Computed values

1. AuGa2Mg11Zn2 (space group P1), distant dopant pair: GGA-PBEsol lattice parameter a 8.400 Å, unit-cell edge length b 9.561 Å, c-axis length 9.591 Å, shortest Au–Au distance 4.864 Å
2. Cs2F6KRh (space group Fm-3m), substitutional Ba impurity at the K site, site fraction 1/4: DFT-LDA cell spin magnetic moment 0.997 Bohr magnetons, max. atomic spin moment ms 0.210 Bohr magnetons
3. Au2Mg8Pd (space group Immm): SOGGA density of electronic states g(E) within roughly 0.4 eV on either side of the Fermi level 0.338 states/eV per atom
4. MoS6Te4W4, substitutional P impurity at the S site (site 2 of 6) in a sheet, site fraction 1/18: GGA-PBEsol (remark: doubtful) VBM depth below vacuum 4.9 eV
5. BiMnSe3 (100) (space group P21/m), film 12.0 angstroms in thickness: GGA-PBEsol E_vac − EF 4.8 eV
6. Al5PdRh4 (110) (space group P4/mmm), film 4.2 angstroms in thickness: r²SCAN density of electronic states g(E) within roughly 0.2 eV on either side of the Fermi level 0.581 states/eV per atom
7. γ-GaSe (space group R3m), Ta substituting for Se (site 1 of 2), 7.14% Ta: HSE (remark: doubtful) calculated largest spacing between adjacent energy levels near the Fermi level 0.841 eV; vs observed: undoped GaSe (R3m): band gap 2.1 eV (Photoluminescence)
8. Ta3W3Mo2 (space group Amm2): r²SCAN lattice parameter a 4.532 Å, unit-cell edge length b 9.072 Å, c-axis length 6.404 Å
9. stannite CdCu2SiTe4 (space group I-42m), substitutional Ir impurity at the Cd site, site fraction 1/4: OFR2 (remark: doubtful: it includes the strain energy of another functional's geometry) substitution energy 2.0 eV
10. AgAuCdO4 (space group P-1): HSE enthalpy of mixing ΔH_mix from the I41/a end members Ag2CdO4 and Au2CdO4 -3.698 meV atom⁻¹
11. InGa4NAs4 (space group R3m), (11-20) surface, 3.9 Å film: HSE electron affinity χ 3.2 eV
12. BaO2Sr (11-20) (space group P-6m2), film 9.1 angstroms in thickness: DFT-LDA calculated band gap Eg 1.0 eV
13. Bi2IBr5 (space group P1): PET-OMAD-S+D3(BJ) (machine-learned potential) atomic volume 33 Å³/atom
14. lacunar spinel GeSe8V4 (001) (space group F-43m), film 5.0 angstroms in thickness: PBEsol+DMFT largest local d moment surviving at long times in the paramagnet 0.892 Bohr magnetons, max. instantaneous d moment 1.972 Bohr magnetons, quasiparticle mass enhancement 2.335
15. As3HSr5 (space group P63/mcm): r²SCAN lattice parameter a 8.967 Å, c-axis length 7.130 Å; vs observed: a = 8.917, c = 7.302 Å (diffraction)
16. Bi2AsS (space group R-3m): GGA-PBEsol density of electronic states g(E) within roughly 0.2 eV on either side of the Fermi level 0.459 states/eV per atom, average band velocity magnitude at EF 8.647 10⁵ m/s
17. Mn3MoV4 (space group Im-3m): PET-OMat-S (machine-learned potential) bulk modulus K 216 GPa
18. Ag3Au2In3NiPd6 (space group Cm): MACE-MPA-0 (machine-learned potential) formation energy per atom 0.0 eV atom⁻¹
19. BaNbRhAs2 (space group I-4m2): r2SCAN+SOC (remark: doubtful: it includes the strain energy of another functional's geometry) formation energy per atom -0.9 eV atom⁻¹
20. Fe2NiPdPt2 (space group Cm): SevenNet-l3i5 (machine-learned potential) formation energy per atom -0.2 eV atom⁻¹
21. Pt2Se3Te (space group P21/m): r2SCAN+D3(BJ) average spacing between neighboring layers 10.48 Å
22. CCdN2 (space group R-3m), substitutional vanadium impurity at the Cd site, 6.25% V doping: r²SCAN cell spin magnetic moment 3 Bohr magnetons, max. atomic spin moment ms 2.410 Bohr magnetons
23. Ti5Te (space group Cmmm), neutral Ti vacancy (site 3 of 3), 36-atom cell, Ti-rich: HSE (remark: doubtful: it includes the strain energy of another functional's geometry) E_f 2.0 eV
24. Au2Ca5 (space group P-1), substitutional Sr impurity at the Ca site (3-fold site), site fraction 1/20: HSE substitution energy 0.1 eV
25. As4GeSnTe8 (space group C2/m): BEEF-vdW atomic volume 30 Å³/atom
26. BaPb4S4Te (space group Imm2): HSE crystallographic density Dx 6.901 g/cm3, mean nearest-neighbor separation 3.001 Å, lattice parameter a 4.342 Å, unit-cell edge length b 6.202 Å, c-axis length 21.83 Å, mean interatomic distance between tellurium and its 6 nearest neighbouring atoms 3.176 Å
27. GeS5Sc6 (010) (space group C2/m), film 11.0 angstroms in thickness: HSE density of electronic states g(E) within roughly 0.2 eV on either side of the Fermi level 0.372 states/eV per atom
28. CaPPt (space group P-6m2), substitutional Ag impurity at the Pt site, 12.5% Ag doping: vdW-DF3-opt2 density of electronic states g(E) within roughly 0.4 eV on either side of the Fermi level 0.400 states/eV per atom
29. ScBiS2 (space group C2/c): DFT-LDA calculated band gap Eg 0.0 eV
30. Ca2Cl2NiO10Te4 (space group P-1), substitutional Sb impurity at the Te site (4-fold site), site fraction 1/8: GGA-PBEsol (remark: doubtful: the cell isn't fully relaxed) substitution energy -0.4 eV
31. MoRu2Si3Zr3 (space group Cm), neutral vacant Si site (next to 1 Mo, 2 Ru and 6 Zr), 27-atom simulation cell, with respect to the elemental phases: GGA-PBEsol E_f 4.2 eV
32. A15 Mo3Si (space group Pm-3n), substitutional Sb impurity at the Si site, site fraction 1/8: HSE density of electronic states g(E) within roughly 0.4 eV on either side of the Fermi level 0.399 states/eV per atom